Computed values

crystal	space group	case	functional	remark	result	experiment
orthorhombic NaLi$_{2}$VS$_{2}$Se$_{2}$	#35	-	DFT (PBEsol)	-	VRH shear modulus G 3.81 GPa; Hill-averaged Young's modulus 10.20 GPa; maximum phonon frequency at Γ (simulation cell) 510.2 cm-1; enthalpy of mixing ΔH$_{mix}$ from the Cmm2 end members Li$_{3}$VS$_{2}$Se$_{2}$ and Na$_{3}$VS$_{2}$Se$_{2}$ -4.354 meV/atom; Poisson's ratio (Voigt–Reuss–Hill average) 0.337; v$_{L}$ (polycrystal) 2.731 km/s	-
trigonal RbKTeSe	#156	-	DD-RSH-CAM	-	calculated bandgap 2.34 eV	-
trigonal HfSeTe	#156	uniaxial [11$\bar{2}$0] strain of +3.6%	rVV10	-	lowest q = 0 optical phonon frequency ν$_{opt}$ (minus sign if imaginary) 16.74 cm-1	-
Sb2OSSe	C2/m, #12	-	HSE06+D3(BJ)	-	calculated bandgap 1.37 eV	-
CdPbPAs	R3m	-	OFR2	-	density of electronic states g(E) within roughly 0.2 eV on either side of the Fermi level 0.149 states/eV per atom	-
tetragonal CsRbLi$_{2}$Te$_{2}$	#99	at the lattice parameters of CsRbLi$_{2}$Se$_{2}$	SG4	-	static k value 7.4	-
ScTiAg4	P4/mmm	-	rVV10	-	density of electronic states g(E) within roughly 0.4 eV on either side of the Fermi level 0.526 states/eV per atom; spin polarization near the Fermi level 12.16 %; maximum local spin moment 0.457 Bohr magnetons	-
rhombohedral HfS$_{2}$	#166	P = 1 GPa	HSE06+D3	without LO-TO splitting	top zone-centre optical mode 342 cm-1	HfS2 (P-3m1) at ambient pressure: highest zone-centre phonon = 336 cm⁻¹ (single crystal, Raman scattering)
tetragonal Zr$_{3}$CoZn$_{2}$	#123	-	hybrid DFT (HSE06)	not the ground state; doubtful; without LO-TO splitting	top zone-centre optical mode 224 cm-1	-
Ga3N2As	P3m1	+2% biaxial strain in the (10-10) plane	r²SCAN+rVV10+SOC	doubtful	strain energy E$_{s}$ 8.766 meV/atom	-
tetragonal SrMg$_{2}$Sn$_{2}$	#139	-	DFT (r2SCAN)	-	density of electronic states g(E) within roughly 0.2 eV on either side of the Fermi level 0.290 states/eV per atom	-
orthorhombic Nb$_{3}$MoRu$_{2}$	#65	-	revTPSS	doubtful: it includes the strain energy of another functional's geometry	formation energy -0.19 eV per atom	-
AuMgBi	P3m1	-	hybrid DFT (HSE06)	-	Debye temperature derived from elastic moduli 92.74 K	-
tetragonal WCu$_{2}$Ni	#123	-	hybrid DFT (HSE06)	-	mean atomic volume 12.7 Å3/atom	-
orthorhombic Rb$_{4}$AuI$_{3}$	#65	P = 6 GPa	DFT (r2SCAN)	-	largest Au–ligand distance in the first coordination shell 3.265 angstrom; volumetric strain -25.02 %	-
orthorhombic ZnGaPO	#29	-	hybrid DFT (HSE06)	-	calculated bandgap 2.00 eV	-